Simulation summary

| crystal | symmetry | theory | remark | result | measured |
|---|---|---|---|---|---|
| LiFe₅O₈ | P4₃32, No. 212 | r2SCAN+U | - | volume 10 Å³/atom | volume = 10.32 Å³/atom (diffraction) |
| YCuTeS | P3m1 | AFQMC on cohesion (against r2SCAN+rVV10) | - | correction by AFQMC to the cohesive energy -0.14 eV per atom | - |
| perovskite HoVO₃ | - | r2SCAN+U | - | density 7.87 g/cm³; energy above competing phases -47 meV/atom | - |
| MgSnO | P4/nmm, No. 129 | r2SCAN+rVV10 | - | formation energy -1.5 eV/atom | - |
| TaMoO₄ (1 0 0) | I4₁md, No. 109 | r²SCAN | - | ionization energy 5.0 eV | - |
| CoPd₃Ge₄ | Pm, No. 6 | r²SCAN | - | formation energy -0.3 eV/atom | - |
| MnRu₃Si₄ | R3, No. 146 | PBEsol | - | shear modulus 113 GPa; Young's modulus 290 GPa | - |
| Gd₂IrO₅ | P2₁/c, No. 14 | r²SCAN | - | volume 12 Å³/atom | - |
| Ti₃B | Cmcm, No. 63 | r²SCAN | - | volume 14 Å³/atom | - |
| AlTiSe₃ | Pm, No. 6 | r2SCAN+rVV10 | the magnetic order is undecided | net magnetic moment 0.2 μB/atom | - |
| Zr4WMo3B4N4 | Pmm2 | r²SCAN | - | volume 11 Å³/atom | - |
| Ac₂Cu₂O₅ | Pbam, No. 55 | r2SCAN+U | - | formation energy -2.4 eV/atom | - |
| K₅BaNb₆O₁₈ (1 0 0) | P4/mmm, No. 123 | r²SCAN | - | surface energy 1.0 J/m2 | - |
| Co₃Sn₃As₄ | Pc, No. 7 | r2SCAN+rVV10 | - | density 7.76 g/cm³; energy above competing phases 49 meV/atom; cohesive energy 3.90 eV/atom; states at Fermi level 0.36 per eV per atom | - |
| Co₃GaC | Pm-3m, No. 221 | r²SCAN | - | density 8.29 g/cm³; energy above competing phases 101 meV/atom; cohesive energy 4.90 eV/atom; states at Fermi level 0.36 per eV per atom | - |
| Cu₂AuGe | Pmmn, No. 59 | the RPA on formation and cohesion (on r2SCAN's orbitals) | - | formation energy by the RPA 0.02 eV per atom; cohesive energy by the RPA 3.40 eV per atom | - |
| LaCoThS5 | Cc | r2SCAN+rVV10 | - | formation energy -1.7 eV/atom | - |
| In(OH)₃ | R-3, No. 148 | r2SCAN+rVV10 | - | volume 9 Å³/atom | - |
| LaMgNiN₃ | Cm, No. 8 | r²SCAN | - | formation energy -0.5 eV/atom | - |
| Ag3Al7O12 | P-31m | r²SCAN | - | net magnetic moment 0.0 μB/atom | - |
| BaCu₂O₂ | I4₁/amd, No. 141 | r2SCANh | - | formation energy -1.5 eV/atom | - |
| MnVBO₄ | Pnma, No. 62 | HSE06 | the magnetic order is undecided | largest atomic moment 4.14 μB; magnetisation 0.00 T; lead of parallel spins over the best other order -42 meV per magnetic atom | - |
| RuSiO4 | C2 | r²SCAN | - | formation energy -2.0 eV/atom | - |
| AgGa₂ZrO₆ | P2/c, No. 13 | r²SCAN | - | volume 12 Å³/atom | - |